DFT results

TiCu3Ga4 (No. 123) | DFT-PBEsol | bulk modulus K: 125 GPa
SrAgSeCl (No. 129), same cell size and shape as SrAgTeCl | DFT-PBEsol | wavenumber of the lowest-lying optical phonon at the Brillouin zone centre (negative if imaginary): 14.21 cm^-1
MgAgAs-type TiPtGe, biaxial ε∥ = -1.5%, (110) plane | DFT-PBEsol | strain energy: 7.658 meV atom⁻¹ | ⟨σ∥⟩ (tension positive): -4.567 GPa
MgMo2Pt3 (No. 123) | DFT-PBEsol | bulk modulus K: 222 GPa
B2 PdAl | PET-OMAD-S (machine-learned potential) | formation enthalpy: -0.89 eV/atom [experimental value: PdAl (phase not stated): formation enthalpy -180 kJ/mol]
CaHfNbIr2 (I-4m2) | PET-OMat-S (machine-learned potential) | elastic modulus C44: 35.36 GPa | Poisson's ratio from the Hill-averaged bulk and shear moduli: 0.365 | vL (polycrystal): 4.137 km/s | polycrystalline transverse sound velocity: 1.910 km/s | Debye temperature (elastic): 230.1 K
4H-SnS2 (No. 186), at 2 GPa | DD-RSH-CAM | calculated minimum direct band gap: 2.499 eV [experimental value: SnS2 (CdI2 type, P-3m1) at ambient pressure: smallest direct gap 2.88 eV (single crystal, forbidden direct transitions, optical absorption)]
Pb2MgSSe2 (No. 44) | DFT-r2SCAN | directionally averaged hole effective mass (harmonic mean): 0.238 mₑ
CaAu2Si2 (No. 139) | PET-MAD-S 1.6 (machine-learned potential) | V/N: 19.0 A^3/atom [experimental value: volume 18.70 Å³/atom (diffraction)]
Cu2ZrTe3 (No. 12) | DFT-PBEsol | wavenumber of the lowest-lying optical phonon at the Brillouin zone centre (negative if imaginary): 41.81 cm^-1
YSc2Cu3O6 (C2/m) | MACE-MPA-0 (machine-learned potential) | V/N: 14.0 A^3/atom
ordered K0.25Rb0.75AgSe (No. 107), strained +1.8% in shear between [001] and [110] | DFT-HSE06 (remark: without LO-TO splitting) | highest phonon wavenumber at q = 0 (without LO–TO splitting): 138 cm^-1